[r2SCAN+D4] BeI2 in I41/acd: formation energy = -0.7 eV/atom; vs experiment: BeI2 (phase not stated): formation enthalpy -189 kJ/mol (298 K)
[PET-OMat (a learned potential that was trained on PBE), at its own relaxed structure and not DFT's] HoAu3 in Pmmn: formation energy = -0.7 eV/atom
[r²SCAN] B4C in Cm: a = 8.756 angstrom, b-axis lattice constant = 5.595 angstrom, unit cell dimension c = 5.048 angstrom, angle β between lattice vectors a and c = 118.83 deg
[revPBE] ThCr2Si2-type BaPd2As2 in I4/mmm: a = 4.564 angstrom, unit cell dimension c = 10.666 angstrom; vs experiment: a = 4.486, c = 10.315 Å (high-temperature form, ThCr2Si2 type)
[PBEsol] OsSb2 in Pnnm: a = 5.956 angstrom; vs experiment: a = 5.912, b = 6.653, c = 3.196 Å (diffraction, on the paper's own axes)
[r2SCAN0] NaAsS2 in P2_1/c: calculated band-gap energy = 2.9 eV; vs experiment: band gap 2.23 eV
[MS2] A15 Mo3Si in Pm-3n: C33 = 506 GPa, C44 = 120 GPa, C66 = 120 GPa; vs experiment: C44 130 GPa (single crystal, nanoindentation)
[PBE0] monoclinic As2Te3: compression modulus = 15 GPa; vs experiment: bulk modulus 24 GPa (powder, high-pressure X-ray diffraction)